First-principles data

Compound  Space group  Theory  Mean plasma frequency [eV]  experiment
Au<sub>2</sub>Ga<sub>5</sub>Sb  #164  r2SCAN+rVV10, from the Fermi surface  4.04  -
1T-TaS2  P-3m1  r2SCAN, from the Fermi surface  4.81  TaS2 (P63/mmc): plasma energy 2.98 eV (roughly, in the basal plane, from the integrated optical conductivity, on a single crystal)
NiAs-type NiBi  P63/mmc  r2SCAN, from the Fermi surface  6.39  -
PPbSi  #164  r2SCAN, from the Fermi surface  4.30  -
HfTaTeTl<sub>5</sub>  #129  r2SCAN+rVV10, from the Fermi surface  4.46  -
CoHf<sub>3</sub>Ta<sub>3</sub>Te<sub>2</sub>  #189  r2SCAN+rVV10, from the Fermi surface  2.70  -
FeH<sub>2</sub>Hf<sub>2</sub>  #139  r2SCAN, from the Fermi surface  3.68  -
Bi<sub>3</sub>CsPd<sub>3</sub>  #176  r2SCAN+rVV10, from the Fermi surface  3.09  -
NaO<sub>3</sub>W  #204  r2SCAN, from the Fermi surface  5.39  -
As<sub>3</sub>K<sub>2</sub>Ni<sub>3</sub>  #187  r2SCAN+rVV10, from the Fermi surface  2.94  -
RuSc<sub>3</sub>Te<sub>2</sub>Y<sub>3</sub>  #189  r2SCAN, from the Fermi surface  1.89  -
BaSrCu4Ga2  R-3m  r2SCAN+rVV10, from the Fermi surface  5.34  -